berndtite (SnS2) (P-3m1, no. 164), two-dimensional (2D) nanosheet, 2 monolayers; revPBE+D3(BJ); E_vac − E_CBM: 5.19 eV; vs observed: SnS2 (P-3m1): electron affinity = 4.16 eV (single crystal, 300 K, slight surface contamination, possible band bending, XPS and IPES)
GeSb2Se2Te2 (R-3m, no. 166), phosphorus at the selenium position, site fraction 1/8; DFT-PBEsol; density of states within about 0.4 eV of the Fermi energy: 0.331 states/eV per atom
orthorhombic CsPbBr3 (Pnma, no. 62); DFT-HSE06; calculated direct band gap: 3.820 eV
t-ZrO2, nitrogen at the oxygen position, site fraction 1/16; RPBE (remark: doubtful: it includes the strain energy of another functional's geometry); substitution energy: 5.14 eV
Ti2GeSi3 (C2), Cu substituting for Ge, 1 in 6; DFT-r2SCAN; density of states within about 0.4 eV of the Fermi energy: 0.406 states/eV per atom
TiTaGe2(010) surface (Amm2, no. 38), thickness t = 6.0 Å; PET-OMat-S (machine-learned potential) (remark: doubtful); surface energy per unit area: 1.40 J/m²
BC2N(110) surface (P2221, no. 17), thickness t = 5.1 Å; DFT-PBEsol; calculated direct band gap: 1.561 eV
CuPt-ordered InGaSb2(11-20) surface, thickness t = 9.1 Å; DFT-PBE; ionization potential: 4.57 eV
CdSc2O4 (Fd-3m), neutral Sc vacancy, 28-atom cell, from the pure elements; DFT-PBEsol; formation energy: 13.53 eV
rhombohedral GeSe, two-dimensional (2D) nanosheet, 1L; rev-vdW-DF2 (remark: doubtful); E_vac − E_CBM: 3.97 eV; vs observed: GeSe (Pnma): electron affinity = 4.27 eV (ionisation energy less the band gap)
CdO (P42/mnm, no. 136), neutral oxygen self-interstitial, 32 atoms per supercell; DFT-HSE06; calculated largest energy gap near the Fermi level: 1.362 eV; calculated energy gap between occupied and unoccupied states: 1.362 eV; vs observed: CdO (Fm-3m): optical gap = 2.3 eV (undoped)
PdNiSi2(010) surface (Pmc21, no. 26), thickness t = 5.9 Å; DFT-PBE; WF: 4.26 eV